Within r²SCAN+D3(BJ), a sheet of SnAsSe3 (bilayer, parallel stacking, Se over Se) is found to have a workfunction of 5.2 eV.
Within GLLB-SC, BiMg2Ba2SbH2 (space group P2_1/m, No. 11) (2/2 SL) (remark: doubtful) is found to have a m_e* of 0.43 m_e.
Within PBEsol, LiTaO2 (space group P63/mmc) is found to have a calculated bandgap of 1.9 eV.
Within HSE06, GaAlRb2S4 (space group C2, No. 5) (1/1 SL) is found to have a volume of 33 Å³/atom.
In2NbVO8 (space group C2/m) (2 + 2 superlattice) was studied in r²SCAN, where its volume equals 14 Å³/atom.
A sheet of ZrSeHI (two layers, turned 180°, Se over H) was studied in HSEsol (remark: doubtful), where its IP equals 3.3 eV.
Within MACE-MPA-0 (machine-learned potential), Ir5Mn (space group Cmmm, No. 65) is found to have a θ_D^el of 429.1 K.
Co2Ir4MoTa (space group Pm, No. 6) (1/1 SL) was studied in r²SCAN, where its D(E) averaged from about 0.4 eV below to about 0.4 eV above E_F equals 0.658 states/eV per atom.
Within LAK, RuOsN4 (space group P2/m, No. 10) (1/1 SL) is found to have a D(E) averaged from about 0.4 eV below to about 0.4 eV above E_F of 0.372 states/eV per atom.
Within LDA, B2 RuV is found to have a volume of 13 Å³/atom. Measurements on RuV (Pm-3m) find a volume of 13.50 Å³/atom (diffraction).
Within MACE-MPA-0 (machine-learned potential), AlGaO3 (space group R3c, No. 161) is found to have a volume of 9 Å³/atom.
PbSnO2 (space group Pmn2_1, No. 31) (2/2 SL) was studied in rev-vdW-DF2, where its m_e* equals 0.35 m_e.
Within HISS, AuW3 (space group Pm-3n, No. 223) is found to have a volume of 16 Å³/atom.
Within r²SCAN, CsKCAs2 (space group C2/m) (4 + 4 superlattice) (remark: doubtful) is found to have a m_e* of 1.29 m_e.
Within HSE06, Pb3Sn3SeSTe4 (space group P1, No. 1) (2/2 SL) is found to have an average bond length from Se to its 6 closest atoms of 3.093 Å.
Co2WNbTa2Ti2 (space group P-4m2, No. 115) (2/2 SL) was studied in r²SCAN+rVV10, where its formation energy equals 0.0 eV/atom.
Within optB88-vdW, MnCoSi (space group Pnma) is found to have a magnetic moment of 1.0 μB per atom.
In3Ga3As2Sb4 (space group C222) (1 + 1 superlattice) was studied in HSE06, where its D(E) averaged from about 0.4 eV below to about 0.4 eV above E_F equals 0.340 states/eV per atom.
Within MS0, Hf4Os2Al3In3 (space group P-6m2) (1 + 1 superlattice) is found to have a formation energy of -0.3 eV/atom.
Within HSE06, InTlHf2Sc4 (space group P4/mmm, No. 123) (3/3 SL) is found to have a D(E) averaged from about 0.4 eV below to about 0.4 eV above E_F of 0.769 states/eV per atom.
Within BEEF-vdW, Li2Nb2FeRuPb2 (space group P-4m2) (2 + 2 superlattice) is found to have a harmonic average of the effective mass of holes over crystal directions of 0.826 m_e.
Within HSE06, BiAl2Rb2AsH2 (space group Pm, No. 6) (1/1 SL) is found to have a calculated bandgap of 1.5 eV.
Within SevenNet-0 (machine-learned potential), Ga2ZnCuHf4 (space group R-3m, No. 166) is found to have a volume of 18 Å³/atom.
Within PBEsol+DMFT, NiCoSi2 (space group Pmm2, No. 25) (1/1 SL) is found to have a maximum dynamically screened moment of a d shell in the paramagnetic state of 0.222 Bohr magnetons, a largest instantaneous d-shell magnetic moment of 1.343 Bohr magnetons and a quasiparticle mass enhancement of 1.391.
NbPd2Al (space group P63/mmc) was studied in PET-OMAD-S (machine-learned potential), where its volume equals 16 Å³/atom.
Within sX-LDA, CrMoAs4 (space group P-3m1) (2 + 2 superlattice) is found to have a calculated bandgap of 0.0 eV.
Within HISS, Mo2NbZrSiGe (space group P2_1, No. 4) (2/2 SL) is found to have a calculated bandgap of 0.0 eV.
NiFeVHf (space group P4mm, No. 99) was studied in r²SCAN, where its D(E) averaged from about 0.4 eV below to about 0.4 eV above E_F equals 0.885 states/eV per atom.
Ni2SrBaS6 (space group P-6m2, No. 187) (1/1 SL) was studied in r²SCAN, where its volume equals 21 Å³/atom.
Within r²SCAN, Cu2RhCoTi2 (space group C2/m, No. 12) (2/2 SL) is found to have a volume of 13 Å³/atom.
MnFe2 (space group Fmmm) was studied in LDA, where its D(E) averaged from about 0.4 eV below to about 0.4 eV above E_F equals 1.328 states/eV per atom, its spin polarisation in the vicinity of the Fermi level equals 36.13 % and its largest atomic spin magnetic moment equals 2.085 Bohr magnetons.
ZnAuPtNi (space group P4/mmm, No. 123) (1/1 SL) was studied in PBEsol, where its D(E) averaged from about 0.4 eV below to about 0.4 eV above E_F equals 0.901 states/eV per atom, its spin polarisation in the vicinity of the Fermi level equals -17.65 % and its largest atomic spin magnetic moment equals 0.259 Bohr magnetons.